With AM05, we obtain for rhombohedral PbPd5 in R32 an average DOS within approximately ±0.2 eV of the Fermi level of 0.699 states/eV per atom.
With PBEsol+DMFT, we obtain for D019 WCo3 in P63/mmc (-3% uniaxial strain along [0001]) a maximum long-time d-shell magnetic moment in the paramagnetic phase of 0.204 μ_B, a maximum equal-time d-shell moment of 1.452 μ_B and a quasiparticle mass renormalization of 1.479.
Calculations on tetragonal Ta4VW in P4/mmm with DFT-r2SCAN yield a mass per unit volume of 15.71 g/cm³, a mean NN distance of 2.760 Å, an a of 3.223 Å, a c-axis lattice parameter of 9.759 Å and a ⟨dNN⟩ (V site, 8-fold coordination) of 2.740 Å.
Calculations on triclinic sodium disulfide in P-1 with DFT-HSE06 yield a theoretical E_gap of 2.92 eV.
Calculations on tetragonal CsFr2H3 in I4/mmm with TASK yield an orientationally averaged effective hole mass (harmonic average) of 0.846 mₑ.
With r2SCAN+D3(BJ), we obtain for V4C2AsP3 in Pm (remark: doubtful: the cell is unstable against strain in DFT) a B0 of 189 GPa.
Calculations on monoclinic HgIn2Se3Te in Cm with DFT-r2SCAN yield an effective mass of electrons of 0.12 mₑ.
Calculations on rhombohedral GeLa2Rh3 in R-3m (biaxial ε∥ = -1.5%, (0001) plane) with DFT-PBEsol (remark: without LO-TO splitting) yield a maximum zone-center phonon frequency (no LO-TO splitting) of 268 cm⁻¹.
With DFT-r2SCAN, we obtain for monoclinic cadmium telluride in Cm a maximum zone-centre vibrational frequency of the computational cell of 150.1 cm⁻¹.
Calculations on tetragonal iridium dioxide in P4_2/mnm ([100] axis strained uniaxially by -2%) with DFT-PBEsol yield a volume per atom of 10.5 A^3/atom. As measured, unstrained IrO2 (P42/mnm) has a volume of 10.68 Å³/atom (diffraction).
With optB86b-vdW, we obtain for tetragonal AuCu2Zn in I-4m2 a volume per atom of 13.7 A^3/atom.
With DFT-PBEsol, we obtain for orthorhombic C2MoN2Nb3 in Pmm2 a volume per atom of 10.7 A^3/atom.
With DFT-r2SCAN, we obtain for PbSn3Te4 in Cmmm an a of 9.078 Å, a b-axis length of 12.84 Å, a c-axis lattice parameter of 4.535 Å, a mass per unit volume of 6.747 g/cm³, a mean NN distance of 3.192 Å and an average distance from Te to its 6 nearest neighbors of 3.209 Å.
Calculations on hexagonal C2CdSiZr4 in P-6m2 (lattice fixed to that of Zr4InSiC2) with DFT-HSE06 yield an average DOS within approximately ±0.2 eV of the Fermi level of 0.303 states/eV per atom.
Calculations on trigonal ordered NbS0.75Se1.25 in P3m1 ([1-100] axis strained uniaxially by -1.2%) with HISS yield a theoretical E_gap of 0.00 eV.
With DFT-PBEsol, we obtain for orthorhombic BiIn2O6Sb in Pmn2_1 ([001] axis strained uniaxially by -1%) a lowest q = 0 optical phonon frequency ν_opt (minus sign if imaginary) of 69.48 cm⁻¹, a mean clamped-ion dielectric constant of 6.353 and a directionally averaged long-wavelength refractive index of 2.521.
With DFT-r2SCAN, we obtain for Pt4Cu in I4/mmm an average DOS within approximately ±0.2 eV of the Fermi level of 1.409 states/eV per atom.
Calculations on Nowotny–Juza lithium zinc arsenide (under an applied pressure of 6 GPa) with PBEsol on HSE06 bands with spin–orbit coupling yield an orientation-averaged electron mobility at 300 K of 315.4 cm2/V·s and a one-third of the trace of the hole mobility tensor at 300 K of 305.9 cm2/V·s. Experiment gives LiZnAs (F-43m) a hole mobility of 30 cm²/(V s) (1e+17 carriers per cm³, 295 K, Hall mobility, Hall effect). Experiment gives LiZnAs (F-43m) at ambient pressure an electron mobility of 4.8 cm²/(V s).
Calculations on monoclinic CdCsLiO2 in C2/m with DFT-r2SCAN yield a lowest q = 0 optical phonon frequency ν_opt (minus sign if imaginary) of 42.34 cm⁻¹, a mean clamped-ion dielectric constant of 3.766 and a directionally averaged long-wavelength refractive index of 1.941.
Calculations on tetragonal ordered Mg0.4Cd0.2Zn0.4S in I-4m2 (biaxial ε∥ = +1.5%, (001) plane) with PET-MAD-S 1.6+D3(BJ) (machine-learned potential) yield a volume per atom of 21.7 A^3/atom.
With DFT-r2SCAN, we obtain for InAl3P2As2 in Cmm2 (remark: without LO-TO splitting) a maximum zone-center phonon frequency (no LO-TO splitting) of 408 cm⁻¹.
With DSH, we obtain for zinc-blende beryllium sulphide (biaxial ε∥ = +0.75%, (110) plane) a theoretical smallest direct gap of 7.288 eV.
Calculations on tetragonal InScZr in I4mm with HSE12 yield a volume per atom of 23.0 A^3/atom.
Calculations on tetragonal NbO8VY2 in I-4m2 with DFT-PBEsol yield a Tr(κL)/3 at 300 K of 3.967 W/(m K), a κph(300 K) perpendicular to the c axis of 3.597 W/(m K), a κL along the c axis at 300 K of 4.708 W/(m K) and an average lattice thermal conductivity of the isotopically pure crystal at 300 K of 3.969 W/(m K).
With DFT-HSE06, we obtain for tetragonal NiPdSi2 in P4/mmm an average DOS within approximately ±0.2 eV of the Fermi level of 0.263 states/eV per atom and a mean carrier speed at the Fermi energy of 7.952 10⁵ m/s.
With PBEsol+DMFT, we obtain for tetragonal Co2FeMn in P4/mmm a maximum long-time d-shell magnetic moment in the paramagnetic phase of 3.326 μ_B and a maximum equal-time d-shell moment of 3.534 μ_B.
With DFT-r2SCAN, we obtain for triclinic BrCaI2K in P1 (biaxial ε∥ = +1%, (001) plane) an a of 7.961 Å, a b-axis length of 8.082 Å, a c-axis lattice parameter of 8.808 Å, a mass per unit volume of 3.214 g/cm³, a mean NN distance of 3.080 Å and a minimum first-shell distance around Ca of 2.923 Å.
With DFT-r2SCAN, we obtain for rhombohedral Bi3S12Sb3Sc2 in R3 an orientationally averaged effective hole mass (harmonic average) of 1.128 mₑ, a maximum zone-centre vibrational frequency of the computational cell of 365.0 cm⁻¹ and a ScBi3S6–ScSb3S6 mixing energy (R-3 endmembers as reference) of 2.123 meV/atom.
With SCAN+rVV10, we obtain for monoclinic CdClSb in P2_1/m (remark: doubtful: this method may have relaxed the cell to another structure than the given one) a theoretical smallest direct gap of 0.718 eV.
Calculations on tetragonal ordered ZnS0.5Se0.5 in P-4m2 (biaxial ε∥ = +2.4%, (001) plane) with DFT-PBEsol yield a static dielectric constant ε0 of 10.0.
Calculations on cubic AlCu4Hf in F-43m with DFT-PBEsol yield an isotropically averaged Drude plasma energy of 3.844 eV, a directionally averaged resistivity–mean free path product of 14.14 10⁻¹⁶ Ω m², a VRH Poisson's ratio of 0.338, a longitudinal sound velocity vl (polycrystalline) of 4.943 km/s, a polycrystalline transverse sound velocity of 2.444 km/s and a Debye temperature from elastic constants of 343.7 K.
With DFT-PBEsol, we obtain for rhombohedral InO2Tl in R-3m a volume per atom of 15.3 A^3/atom.